Calculations on tungsten tin oxide (WSnO4) (space group Cmmm) with r²SCAN yield a density of states within about 0.4 eV of the Fermi level of 0.463 states/eV per atom, a shear modulus (Hill average) of 95.39 GPa, a Young's modulus (Hill average) of 250.0 GPa, a highest zone-centre vibration of the computed cell of 692.8 cm⁻¹, a Poisson's ratio (Hill average) of 0.310 and a longitudinal speed of sound in a polycrystal of 6.349 km/s.
Calculations on Li3PTeSe3 (space group Cm) (-0.75% biaxial strain in the (100) plane) with PBEsol yield a static dielectric constant of 9.9.
With r²SCAN, we obtain for the Ca-Au-Zn-In compound CaAu4ZnIn (space group I-4m2) a volume of 19.4 Å³/atom.
Calculations on Cu2Ca2SiGe (space group P-6m2) with r²SCAN yield a lowest optical phonon at the zone centre (negative if imaginary) of 79.96 cm⁻¹.
Calculations on Y2SSe2 (space group Immm) (+3% isotropic strain within the (100) plane) with r²SCAN yield an energy relative to the unstrained cell of 17.50 meV/atom and a mean in-plane stress, positive in tension of 3.181 GPa.
With HSE06, we obtain for the Lu-Nb-Al compound LuNbAl4 (space group F-43m) a shear modulus (Hill average) of 92.12 GPa, a Young's modulus (Hill average) of 218.7 GPa, an elastic constant C11 of 247.4 GPa, an elastic constant C12 of 50.82 GPa, an elastic constant C44 of 88.22 GPa and a Poisson's ratio (Hill average) of 0.187.
With HLE17, we obtain for Al3As2Sb (space group Imm2) a mean electron effective mass of 0.13 m_e.
With HSE06+BSE, we obtain for CaGe4O9 (space group C2) a refractive index at 589 nm with excitons of 1.878.
With AM05, we obtain for BaMgGa3 (space group I-4m2) a volume of 23.1 Å³/atom.
With MN12-L, we obtain for NaCl-type MgSe (+4.5% isotropic strain within the (110) plane) a computed band gap of 2.70 eV. Measurements on unstrained MgSe (zinc blende, F-43m) find a band gap of 4.05 eV (300 K).
Calculations on AlB2-type ZrB2 with LDA yield a volume of 9.9 Å³/atom. When ZrB2 (P6/mmm) is measured, the volume is 10.18 Å³/atom (diffraction).
Calculations on Sr2BN2Cl (space group R-3m) with PBEsol yield a lowest optical phonon at the zone centre (negative if imaginary) of 53.76 cm⁻¹, a mean electronic relative permittivity of 3.494, a long-wavelength refractive index (mean over directions) of 1.869 and a birefringence (extraordinary less ordinary index) of 0.069.